Computed values

compound	symmetry	theory	result	observed
Sr2LaBiO6	P21/c	r²SCAN shifted to the HSE06 gap	n(0) 1.99; high-frequency dielectric constant ε<sub>∞</sub> 3.95; real refractive index (589 nm) 2.04; static electronic birefringence 0.021; birefringence Δn at 589 nm 0.023; reciprocal dispersive power 24	-
tetragonal Au<sub>2</sub>Mg<sub>2</sub>Sn	P4/mbm	r2SCAN	modulus of rigidity (G) 24.4 GPa; Young's modulus (Y) 66.6 GPa; Poisson ratio (ν) 0.36; ρ<sub>calc</sub> 9.56 g/cm3; bulk modulus B 80.3 GPa; universal anisotropy 0.90	-
monoclinic Cl<sub>6</sub>KPbTi	Cc	r²SCAN+U+rVV10	formation energy per atom -1.81 eV atom⁻¹	-
rhombohedral La<sub>3</sub>O<sub>3</sub>Se	R-3	r2SCAN	mean atomic volume 21.9 Å³ per atom	-
tetragonal Pt<sub>3</sub>SiTh	I4mm	r2SCAN	worst-axis ρ<sub>0λ</sub> 23.7 ×10⁻¹⁶ Ω m²	-
tetragonal Ag<sub>3</sub>CuZn<sub>12</sub>	P4/mmm	r2SCAN	EFG V<sub>zz</sub> (Cu) 0.51 ×10²¹ V/m²; electric field gradient asymmetry η at the copper nucleus 0.00; absolute value of the nuclear quadrupole coupling constant of copper 2.73 MHz; highest NQR transition frequency for Cu 1.37 MHz	-
CdI2-type HfS<sub>2</sub>	-	r²SCAN+rVV10	electron density-of-states effective mass 2.2 m₀; effective density of states at the conduction band edge at 300 K 8e+19 cm^-3; energy distance from the lowest conduction band to the next 2.72 eV; effective mass of a hole (m*<sub>h</sub>) 0.79 m₀; hole density-of-states effective mass 2.9 m₀; effective density of states for holes at T = 300 K 1.2e+20 cm^-3	-
orthorhombic CaCuGa	Imm2	r2SCAN	single-crystal elastic constant C44 32.4 GPa; single-crystal elastic constant C55 38.5 GPa; single-crystal elastic constant C66 24.7 GPa	-
hexagonal BaBiLi	P6<sub>3</sub>/mmc	r²SCAN+rVV10	electron mass m* in the basal (ab) plane 0.30 m₀; electron effective mass along [001] 0.82 m₀	-
tetragonal Cu<sub>2</sub>TiZr	P4/mmm	r2SCAN	Zr 4d PDOS at E<sub>F</sub> (states/eV/Zr atom) 0.61; Ti 3d PDOS at E<sub>F</sub> (states/eV/Ti atom) 0.76; Cu 3d PDOS at E<sub>F</sub> (states/eV/Cu atom) 0.089	-
orthorhombic Ga<sub>2</sub>YZn<sub>4</sub>	Cmmm	r2SCAN	spectral width of the hyperbolic regime 0.00 eV; average interband dielectric loss factor ε″ over the 800–2500 nm band 32	-
tetragonal Ca<sub>2</sub>Ir<sub>3</sub>RuSi<sub>4</sub>	P-4m2	r2SCAN	450 nm reflectance 50 %; 550 nm reflectance 53 %; 633 nm reflectance 55 %; 650 nm reflectance 55 %	-
LaBi3Te6	P21/m	HSE06	calculated minimum direct energy gap 1.13 eV; bandgap calculated with spin–orbit coupling (SOC) 0.21 eV; calculated minimum vertical band gap in the presence of SOC 0.39 eV	-
NaSO2	P2/c	r²SCAN + spin-orbit coupling	spin splitting of the valence band 0.00 meV; linear-in-k valence-band spin-splitting parameter 0.00 eV Å; spin-orbit-induced spin splitting in the conduction band 0.00 meV; k-linear conduction-band spin-splitting coefficient 0.00 eV Å	-
triclinic CuGd<sub>2</sub>O<sub>14</sub>Po<sub>2</sub>S<sub>2</sub>	P-1	r²SCAN+U	shortest S–O bond length 1.47 Å; shortest Cu–O bond length 1.95 Å; shortest Po–O bond length 2.01 Å; shortest Gd–O bond length 2.26 Å	-
orthorhombic Cl	Cmce	r²SCAN+rVV10	mean atomic volume 25.6 Å³ per atom	volume 28.86 Å³/atom (113 K, diffraction)
rhombohedral Al<sub>7</sub>Ca<sub>6</sub>	R-3m	r2SCAN	unscreened Drude ħω_p 3.79 eV; minimum principal-axis bare plasma energy ħω_p,min 2.41 eV; lowest bulk plasmon energy 12.11 eV; plasmonic figure of merit −ε′/ε″ at 633 nm 0.57; opaque-surface solar absorptance α<sub>sol</sub> 32 %; light transmittance τ<sub>v</sub> of a 10 nm layer 32 %	-
hexagonal Ag<sub>6</sub>La<sub>2</sub>Sr	P6/mmm	r2SCAN	lightness in the CIE L*a*b* color space 82; a* coordinate in CIELAB color space -4; b* coordinate in CIELAB colour space 11; CIE 1976 a,b chroma 12	-
Sc3RuGa3Sn2	P-62m	r2SCAN	mean atoms-in-molecules (AIM) charge on Sc 1.52 e; mean atoms-in-molecules (AIM) charge on Ru -1.36 e; mean atoms-in-molecules (AIM) charge on Ga -0.12 e; mean atoms-in-molecules (AIM) charge on Sn -1.41 e	-
tetragonal Ir<sub>4</sub>NiRh	P4/mmm	r2SCAN	worst-axis ρ<sub>0λ</sub> 6.26 ×10⁻¹⁶ Ω m²	-
triclinic C<sub>24</sub>H<sub>26</sub>Cd<sub>2</sub>N<sub>4</sub>O<sub>10</sub>	P-1	r2SCAN	r2SCAN band gap before spin-orbit correction 3.81 eV	-
trigonal Br<sub>6</sub>Cs<sub>2</sub>KNi	P-3m1	r²SCAN+U+rVV10	Br 4p electron count per atom (filled states) 5.6; Br 4p-band center vs. E<sub>F</sub> (occupied states) -1.39 eV	-
Sc3RuPt2	P4/mmm	r2SCAN	mean atomic volume 17.1 Å³ per atom	-
orthorhombic AgBeF<sub>5</sub>Sr	Cmcm	r2SCAN	electron effective mass 0.69 m₀	-